Calculated properties

Calculations on hexagonal Ni3Ge2Si [P6_3/mmc, #194] with r2SCAN meta-GGA yield a compression modulus of 163 GPa.
When ZnPdF6 (R-3) is measured, the volume is 12.10 Å³/atom (diffraction). With r²SCAN+rVV10, we obtain for ZnPdF6 [P21/c] a volume per atom of 12.5 Å³ per atom.